1. HfO<sub>2</sub> (space group Pmn2<sub>1</sub>, orthorhombic), sheared by +1.12% between the [100] and [010] axes: HSE06 hybrid DFT computed minimum direct energy gap 5.785 eV [experiment: unstrained HfO2 (monoclinic, P21/c): smallest direct gap 5.61 eV (powder, 300 K, diffuse reflectance)]
2. Zn<sub>2</sub>SnSiBiAs<sub>3</sub> (space group P1, triclinic): DFT-LDA (remark: doubtful: the gap is so narrow that the bands may be crossed or inverted) computed minimum direct energy gap 0.141 eV
3. cooperite (PtS), sheared by +0.75% between the [001] and [100] axes: HSE06 hybrid DFT computed minimum direct energy gap 1.767 eV [experiment: unstrained PtS (P42/mmc): optical gap 0.8 eV (300 K, direct)]
4. ordered InPSTe<sub>2.5</sub>Se<sub>0.5</sub> (space group P1, triclinic), under uniaxial strain of +1% in the [010] direction: mTASK computed minimum direct energy gap 1.685 eV